Simulation summary

With PET-OMat-S (machine-learned potential), we obtain for PtPdFeMg (#47) a V/N of 15.0 Å³ per atom. With DFT (PBEsol), we obtain for K$_2$Se$_5$ (#12) (pressure: 4 GPa) a V/N of 24.4 Å³ per atom. With r2SCAN meta-GGA, we obtain for InPt$_2$Pu$_2$ (#127) (remark: not the ground state) a V/N of 22.8 Å³ per atom. Calculations on dehydroxylated pyrophyllite (Al2Si4O11) (P-1) with rev-vdW-DF2 yield a V/N of 13.1 Å³ per atom. When Al2Si4O11 (P-1) is measured, the volume is 13.06 Å³/atom (diffraction). Calculations on Ta3NbMo2 (I4/mmm) (-0.5% biaxial strain in the (001) plane) with r2SCAN meta-GGA yield a V/N of 17.0 Å³ per atom. Calculations on Pt6GaSn (Fm-3m) with PET-MAD-S 1.6 (machine-learned potential) yield a V/N of 15.6 Å³ per atom. With HSE06 hybrid DFT, we obtain for AuAl (P21/m) a V/N of 17.1 Å³ per atom. With r2SCAN+D3(BJ), we obtain for Sb$_5$Te$_2$ (#139) a V/N of 31.0 Å³ per atom. Calculations on Ag$_2$CaLi$_2$P$_2$ (#166) (ε$_{biax}$ = -1.6% in the (10$\bar{1}$0) plane) with DFT (PBEsol) yield a V/N of 16.5 Å³ per atom. Calculations on CuAgPtCo (#25) with SevenNet-0 (machine-learned potential) yield a V/N of 14.3 Å³ per atom. Calculations on Co$_3$Fe$_3$Mn (#42) (uniaxial strain ∥ [010]: +2.4%) with MEAM (force field) yield a V/N of 11.6 Å³ per atom. With r2SCAN+D3(BJ), we obtain for C$_{18}$H$_8$N$_4$S$_2$ (#12) (pressure: 1 GPa) a V/N of 9.9 Å³ per atom.